Computed values

compound & symmetry & case & theory & remark & result & measured \\
\hline
In$_{2}$AlP$_{3}$ & #20 & - & LDA & - & calculated widest gap near the Fermi level 1.160 eV; calculated gap between filled and empty levels 1.160 eV & - \\
NpS$_{2}$(0 0 1) surface & #129 & t$_{film}$ = 14.9 Å & HSE06 & doubtful: it includes the strain energy of another functional's geometry & surface energy 0.22 J/m2 & - \\
SrLa$_{5}$Au$_{6}$ & #12 & platinum substitutional on gold (next to 6 Au, 6 La and 2 Sr), substitution level 1/18 & WC & doubtful: it includes the strain energy of another functional's geometry & substitution energy -0.61 eV & - \\
WO2Cl2 & Cc & sheet, 2 layers & HSE06 & - & calculated smallest direct gap 3.296 eV & bulk WO2Cl2 (Cc): band gap = 2.8 eV (UV-vis diffuse reflectance) \\
BaAuSbTe$_{3}$(0 1 0) surface & #11 & t$_{film}$ = 8.9 Å & HSEsol & - & electron affinity 3.54 eV & - \\
CoPdNi$_{2}$Te$_{6}$ & #146 & manganese substitutional on nickel (next to 1 Pd and 6 Te), substitution level 1/6 & PET-OMat-S (machine-learned potential) & - & substitution energy 0.16 eV & - \\
NaCoF3 & Cmcm & (110) surface, 8.5 Å film & r2SCAN & - & electron affinity 3.57 eV & - \\
Sc$_{2}$S$_{2}$Te(0 1 0) surface & #71 & t$_{film}$ = 10.1 Å & LDA & - & electron affinity 4.57 eV & - \\
Co2Ga2Ge & P-3m1 & (10-10) surface, 6.8 Å film & HSE06 & - & density of states within about 0.2 eV of the Fermi level 0.466 states/eV per atom & - \\
La$_{6}$P$_{5}$S(0 1 0) surface & #12 & t$_{film}$ = 12.6 Å & optB88-vdW & - & density of states within about 0.2 eV of the Fermi level 0.309 states/eV per atom & - \\
Ge2SeTe & Pmc21 & sheet, 1 layer & rev-vdW-DF2 & - & energy of formation -0.02 eV/atom & - \\
Sc3In2Al3N8 & P3m1 & - & HSE06 & - & calculated widest gap near the Fermi level 2.430 eV; calculated gap between filled and empty levels 2.430 eV & - \\